Computed values

compound, space group, system, functional, remark, calculated band gap [eV], expt.
Ga2AlP3, "P6_3mc, no. 186", -, HSE06@PBE, -, 2.15, -
ferrous fluoride, "P4_2/mnm, no. 136", -, PBEsol, not the ground state, 0.00, -
LaLuAl2O6, I-42m, -, HSE06@PBE, -, 5.62, -
W3VS7Se, "P3m1, no. 156", -, PBE+D3(BJ), -, 0.00, -
GeBiSbTe4, -, "2D sheet, both in-plane lattice constants changed by -1%", HSE06, -, 0.65, -
La4N2S3, "Pnnm, no. 58", -, HSE06@PBE, -, 2.11, -
BST50, "Amm2, no. 38", -, HSE06, -, 3.49, "Ba0.5Sr0.5TiO3 (alloy, Pm-3m): optical gap 3.05 eV (film, spin-coated at 5500 rpm on Si, annealed at 850 C, Tauc plot from reflectance)"
hafnium mononitride, "P6_3/mmc, no. 194", under uniaxial strain of +3.6% in the [0001] direction, revPBE, -, 0.00, "unstrained HfN (Fm-3m): band gap 0 eV (a metal, no gap)"
Pb2ZrNbO6, R3m, -, PBE, -, 0.00, -
elpasolite Rb2KScF6, Fm-3m, -, HSEsol, -, 8.58, -
paraelectric LN, -, -, PBE0@PBE, -, 5.21, "LiNbO3 (R3c): optical gap 3.68 eV (direct, stoichiometric composition)"
PbSb2Te4, "R-3m, no. 166", -, rev-vdW-DF2, -, 0.17, -
In6TeS2Se3, -, sheet, LAK, -, 2.15, -
PbAl2HfO6, "I-42m, no. 121", P = 20 GPa, HSE06@PBE, -, 3.16, -
TiMo2NiSi4, "Pm, no. 6", under uniaxial strain of -3% in the [100] direction, r²SCAN+rVV10, -, 0.00, -
PdCo2Si3, "P4mm, no. 99", -, LDA, -, 0.00, -
Pb3C2Ge, "P3m1, no. 156", under uniaxial strain of +1.5% in the [0001] direction, PBEsol, -, 0.00, -
GeSi4C5, "I-4, no. 82", -, HSE06@PBE, -, 2.36, -
WMoSe4, P-6m2, -, GW (G₀W₀@LDA), -, 1.25, "Mo0.5W0.5Se2 (monolayer, P63/mmc): optical gap 1.57 eV (monolayer, 300 K, photoluminescence)"
B4 magnesium sulphide, -, -, HSE06@PBE, -, 4.37, -
Mn3Fe4Co, C2/m, +1% uniaxial strain along [100], PBEsol, -, 0.00, -
CuAu-I ordered InGaAs2, -, -, r2SCAN, -, 0.29, "Ga0.5In0.5As (alloy): band gap 0.8 eV (polycrystal, 100 K, direct, n = 5e16 to 2.5e18 cm-3, photoconductivity)"
hexagonal boron nitride, -, -, GW (G₀W₀@PBE), -, 5.12, "band gap 6.4 eV (hexagonal, approximate)"
GaAl2B2N5, Cm, +2% uniaxial strain along [001], HSE06@PBE, -, 4.16, -